DFT (PBEsol) run on Sc4N2Se3 (C2/m, no. 12) finished: volume per atom = 18.5 Å³ per atom
DFT-LDA run on YScTa2N4O2 (Cm, no. 8) (remark: doubtful: it includes the strain energy of another functional's geometry) finished: ΔEf = -2.45 eV atom⁻¹
HSE06 hybrid DFT run on TaNb3O8 (Immm) finished: near-Fermi-level density of states (DOS, window half-width ≈ 0.4 eV) = 0.150 states/eV per atom
DFT-LDA run on GaS (R-3m) finished: theoretical widest gap in the density of states around EF = 1.384 eV, theoretical highest occupied to lowest unoccupied eigenvalue gap = 1.384 eV; vs experiment: GaS (3-layer polytype, R-3m): band gap = 2.55 eV (film, room-temperature photoluminescence)
r2SCAN meta-GGA run on Mn2AlSi (100) surface (I4/mmm, no. 139), 3.7 Å film finished: maximum atom-resolved spin moment = 3.638 Bohr magnetons
PET-OMAD-S (machine-learned potential) run on Cu4Zn2Si2TeSe7 (P1, no. 1) finished: volume per atom = 21.4 Å³ per atom
HSE06 hybrid DFT run on Sn3Si5 (I-42m, no. 121) finished: theoretical widest gap in the density of states around EF = 1.048 eV, theoretical highest occupied to lowest unoccupied eigenvalue gap = 1.048 eV
r2SCAN meta-GGA run on TbScGe (I4/mmm, no. 139) finished: volume per atom = 23.3 Å³ per atom
vdW-DF3-opt2 run on AlBN2 (100) surface (P-4m2, no. 115), 12.6 Å film finished: electron affinity = 3.53 eV
r2SCAN meta-GGA run on ilmenite-type zinc metastannate (R-3, no. 148), yttrium on the tin site (YSn), 1 in 8 finished: unit-cell edge length a = 5.325 Å, c-axis lattice parameter = 14.05 Å, average distance from the impurity site to the 6 nearest atoms = 2.259 Å, relative change in volume per atom = 0.900 %
DFT-LDA run on Sr3SiO5 (P4/ncc), Bi substituting for Sr (6-fold site), 1 in 12 finished: net μ_spin per cell = 1 Bohr magnetons, maximum atom-resolved spin moment = 0.521 Bohr magnetons
DFT-LDA run on InGa2B2Sb5 (11-20) surface (R3m, no. 160), 4.1 Å film finished: ionization potential = 5.16 eV
r2SCAN+SOC run on NbW2AlN4 (Pm, no. 6), neutral vacant nitrogen site (VN) (site 1 of 4), 32-atom cell (remark: doubtful: the average over energy may be far from the value at the Fermi level itself, and can even change the other way) finished: near-Fermi-level density of states (DOS, window half-width ≈ 0.4 eV) = 0.363 states/eV per atom
HSE06 hybrid DFT run on ZrTiPt2Si2 (P-4m2) finished: theoretical widest gap in the density of states around EF = 1.748 eV, theoretical highest occupied to lowest unoccupied eigenvalue gap = 1.748 eV
HSE06 hybrid DFT run on ScW (P4/nmm), (001) surface, 15.0 Å film (remark: doubtful: it includes the strain energy of another functional's geometry) finished: surface energy σ = 0.78 J/m^2
r2SCAN meta-GGA run on MnFeS3 (P21/m), (010) surface, 4.8 Å film (remark: doubtful) finished: surface energy σ = 0.63 J/m^2
DFT-LDA run on Mg2Cd3S4Se (R3m, no. 160), manganese on the cadmium site (MnCd) (site 3 of 3), 16.7% Mn finished: net μ_spin per cell = 5 Bohr magnetons, maximum atom-resolved spin moment = 4.282 Bohr magnetons
HISS run on MgCdSSe (Cm), (010) surface, 4.2 Å film finished: theoretical minimum vertical band gap = 4.046 eV
B3PW91 run on Rb4SSe (R-3m) finished: theoretical widest gap in the density of states around EF = 3.259 eV, theoretical highest occupied to lowest unoccupied eigenvalue gap = 3.259 eV
r2SCAN+rVV10 run on Ba2In2O5 (Ima2), Pb substituting for In (6-fold site), 1 in 8 (remark: doubtful) finished: theoretical widest gap in the density of states around EF = 0.683 eV; vs experiment: Ba2In2O5 (Ima2): optical gap = 2.94 eV (at an unstated temperature, by diffuse reflectance spectroscopy, on a polycrystal)
BEEF-vdW run on CaRh2P2 (I4/mmm, no. 139), gold on the rhodium site (AuRh), 1 in 10 (remark: doubtful: it includes the strain energy of another functional's geometry) finished: substitution energy = 1.89 eV
r2SCAN meta-GGA run on PbCdZn2Se4 (I-4, no. 82) finished: volume per atom = 27.8 Å³ per atom
optB86b-vdW run on chalcopyrite silver aluminium telluride, bismuth on the tellurium site (BiTe), 1 in 16 finished: net μ_spin per cell = 0.995 Bohr magnetons, maximum atom-resolved spin moment = 0.332 Bohr magnetons
HSE06 hybrid DFT run on BiSbWO6 (Cm, no. 8) (remark: doubtful: it includes the strain energy of another functional's geometry) finished: Bi2WO6–Sb2WO6 mixing energy (C2/m endmembers as reference) = 10.24 meV/atom
DFT-LDA run on Mg4Bi3 (I-43d, no. 220), neutral bismuth antisite on the magnesium site (BiMg), 28-atom cell finished: near-Fermi-level density of states (DOS, window half-width ≈ 0.4 eV) = 0.463 states/eV per atom
DFT (PBEsol) run on Fe2Co3Pd3 (P3m1) finished: unit-cell edge length a = 2.646 Å, c-axis lattice parameter = 16.44 Å, ρ = 10.13 g/cm^3, mean nearest-neighbor separation = 2.485 Å, minimum interatomic distance = 2.410 Å
r2SCAN meta-GGA run on HfZrMoIr (F-43m) finished: ΔEf = -0.60 eV atom⁻¹
rMS-RPBEl run on MoPd6Al (P4/mmm, no. 123), lead on the molybdenum site (PbMo), 1 in 4 finished: near-Fermi-level density of states (DOS, window half-width ≈ 0.4 eV) = 0.562 states/eV per atom, spin polarization near the Fermi level = 21.01 %, net μ_spin per cell = 2.25 Bohr magnetons, maximum atom-resolved spin moment = 0.808 Bohr magnetons
SCAN+rVV10 run on HfPtAl (P31m, no. 157), neutral vacant platinum site (VPt) (next to 6 Al and 3 Hf), 27-atom cell finished: near-Fermi-level density of states (DOS, window half-width ≈ 0.4 eV) = 0.454 states/eV per atom
DFT (PBEsol) run on Pt3SeS5, copper on the platinum site (CuPt) (next to 6 S) in a sheet, 1 in 9 finished: substitution energy = 2.09 eV
SevenNet-0 (machine-learned potential) run on Ni3GeSi2 (P21/m) finished: lowest ω_opt(Γ) (< 0 if imaginary) = 90.24 cm⁻¹
r2SCAN+SOC run on Zr6N (C2/m, no. 12) finished: near-Fermi-level density of states (DOS, window half-width ≈ 0.4 eV) = 0.818 states/eV per atom